DFT results

## GeNa2O6Te (space group P-31c)
r2SCAN results
band gap pressure coefficient: 61.7 meV/GPa
calculated ∂Eg/∂(ln V): -5.22 eV
calculated derivative of the smallest direct gap with respect to ln V: -5.37 eV
bulk modulus −V(∂P/∂V): 84.6 GPa

## wurtzite-stannite Cu2S4SnZn
r2SCAN results
band gap pressure coefficient: 37.9 meV/GPa
calculated ∂Eg/∂(ln V): -2.89 eV
calculated derivative of the smallest direct gap with respect to ln V: -2.89 eV
bulk modulus −V(∂P/∂V): 76.2 GPa
experimental value: Cu2S4SnZn (ordered kesterite, I-4): bulk modulus 74 GPa (300 K, high-pressure powder XRD)

## InGeF3 (space group P21/m)
r²SCAN+rVV10 results
band gap pressure coefficient: -384 meV/GPa
calculated ∂Eg/∂(ln V): 5.95 eV
calculated derivative of the smallest direct gap with respect to ln V: 5.37 eV
bulk modulus −V(∂P/∂V): 15.5 GPa

## Ba3CuSb2O9 (space group C2/m)
r2SCAN results
band gap pressure coefficient: 3.4 meV/GPa
calculated ∂Eg/∂(ln V): -0.45 eV
calculated derivative of the smallest direct gap with respect to ln V: -0.45 eV
relative change in magnetic moment per unit volumetric strain, (dM/M)/(dV/V): -0.13
bulk modulus −V(∂P/∂V): 134 GPa

## barium silver telluride BaAg6Te4 (space group Cm)
r²SCAN+rVV10 results
band gap pressure coefficient: -81.5 meV/GPa
calculated ∂Eg/∂(ln V): 3.27 eV
calculated derivative of the smallest direct gap with respect to ln V: 3.27 eV
bulk modulus −V(∂P/∂V): 40.1 GPa

## CaOSrTe (space group P4/nmm)
r2SCAN results
band gap pressure coefficient: -61.7 meV/GPa
calculated ∂Eg/∂(ln V): 3.07 eV
calculated derivative of the smallest direct gap with respect to ln V: 3.07 eV
bulk modulus −V(∂P/∂V): 49.7 GPa

## AlCrV2O6 (space group R3)
r²SCAN+U results
band gap pressure coefficient: -7.4 meV/GPa
calculated ∂Eg/∂(ln V): 1.73 eV
calculated derivative of the smallest direct gap with respect to ln V: 1.65 eV
relative change in magnetic moment per unit volumetric strain, (dM/M)/(dV/V): 0.25
bulk modulus −V(∂P/∂V): 233 GPa

## strontium gallium titanium sulfide Sr2GaTiS5 (space group Cmc2_1)
r2SCAN results
band gap pressure coefficient: -18.0 meV/GPa
calculated ∂Eg/∂(ln V): 0.94 eV
calculated derivative of the smallest direct gap with respect to ln V: 0.93 eV
relative change in magnetic moment per unit volumetric strain, (dM/M)/(dV/V): 0.18
bulk modulus −V(∂P/∂V): 52.1 GPa

## C15H11N3O3 (space group Cc)
r²SCAN+rVV10 results
band gap pressure coefficient: -103 meV/GPa
calculated ∂Eg/∂(ln V): 1.31 eV
calculated derivative of the smallest direct gap with respect to ln V: 1.29 eV
bulk modulus −V(∂P/∂V): 12.8 GPa

## strontium selenide Sr6Se5 (space group C2/m)
r²SCAN+rVV10 results
band gap pressure coefficient: -29.8 meV/GPa
calculated ∂Eg/∂(ln V): 1.16 eV
calculated derivative of the smallest direct gap with respect to ln V: 1.29 eV
bulk modulus −V(∂P/∂V): 39.0 GPa

## HHoSe (space group P-6m2)
r2SCAN results
remark: 4f levels left out
band gap pressure coefficient: -1.0 meV/GPa
calculated ∂Eg/∂(ln V): 0.09 eV
calculated derivative of the smallest direct gap with respect to ln V: 0.47 eV
bulk modulus −V(∂P/∂V): 91.8 GPa

## CaF6Ge2 (space group C2/c)
r2SCAN results
band gap pressure coefficient: -238 meV/GPa
calculated ∂Eg/∂(ln V): 0.88 eV
bulk modulus −V(∂P/∂V): 3.7 GPa

## Ba2Ga2SiO7 (space group P21)
r2SCAN results
band gap pressure coefficient: 39.6 meV/GPa
calculated ∂Eg/∂(ln V): -3.77 eV
calculated derivative of the smallest direct gap with respect to ln V: -3.26 eV
bulk modulus −V(∂P/∂V): 95.0 GPa

## GdLiO12P4 (space group C2/c)
r2SCAN results
band gap pressure coefficient: 84.0 meV/GPa
calculated ∂Eg/∂(ln V): -4.90 eV
calculated derivative of the smallest direct gap with respect to ln V: -4.75 eV
relative change in magnetic moment per unit volumetric strain, (dM/M)/(dV/V): 0.00
bulk modulus −V(∂P/∂V): 58.3 GPa

## CuInSb2S5 (space group Cmc21)
r2SCAN results
band gap pressure coefficient: -21.5 meV/GPa
calculated ∂Eg/∂(ln V): 0.74 eV
calculated derivative of the smallest direct gap with respect to ln V: 0.74 eV
bulk modulus −V(∂P/∂V): 34.3 GPa

## C4H6CuN6Na2O4 (space group P2/c)
r²SCAN+rVV10 results
band gap pressure coefficient: -9.4 meV/GPa
calculated ∂Eg/∂(ln V): 0.22 eV
calculated derivative of the smallest direct gap with respect to ln V: 0.12 eV
relative change in magnetic moment per unit volumetric strain, (dM/M)/(dV/V): 0.05
bulk modulus −V(∂P/∂V): 23.3 GPa